## body-centered cubic Mo
DFT-r2SCAN results
volume: 15.7 Å³/atom
measured: volume 15.58 Å³/atom (diffraction)

## AuSbS2 [C2/c]
DFT-PBE results
volume: 30.2 Å³/atom

## Cd3HgSTe3 [Pm, No. 6], +0.5% isotropic strain within the (100) plane
RPBE results
volume: 34.6 Å³/atom

## LiSr3SbO6 [R-3c, No. 167]
DFT-PBE results
volume: 14.5 Å³/atom

## iridium nickel silicide (IrNi3Si8) [R-3m, No. 166]
GFN1-xTB (tight binding) results
volume: 15.3 Å³/atom

## intermetallic CeMg [Pm-3m, No. 221], +2.4% [001] uniaxial strain
PET-OMat-S (machine-learned potential) results
volume: 28.1 Å³/atom
measured: unstrained CeMg (Pm-3m): volume 29.61 Å³/atom (diffraction)

## TiGeO4 [Pmn2_1, No. 31]
MACE-MPA-0+D3(BJ) (machine-learned potential) results
volume: 10.0 Å³/atom

## Y3Sc2In3N8 [Cm], +2% biaxial strain in the (010) plane
DFT-r2SCAN results
volume: 13.5 Å³/atom